Computed values

When MgO (space group Fm-3m) (+2% biaxial strain in the (111) plane) is calculated with PBE+D3(BJ), the volume is 9.6 Å³ per atom. Measurements on unstrained MgO (Fm-3m) find a volume of 9.34 Å³/atom (300 K, diffraction). When B2 SrCd is calculated with GGA-PBEsol, the elastic constant C44 is 23.14 GPa, the Drude plasma energy (mean over directions) is 4.848 eV, the resistivity times mean free path, ρλ (mean over directions) is 14.94 10⁻¹⁶ Ω m², the Poisson's ratio (Hill average) is 0.240, the longitudinal speed of sound in a polycrystal is 3.137 km/s and the transverse speed of sound in a polycrystal is 1.834 km/s.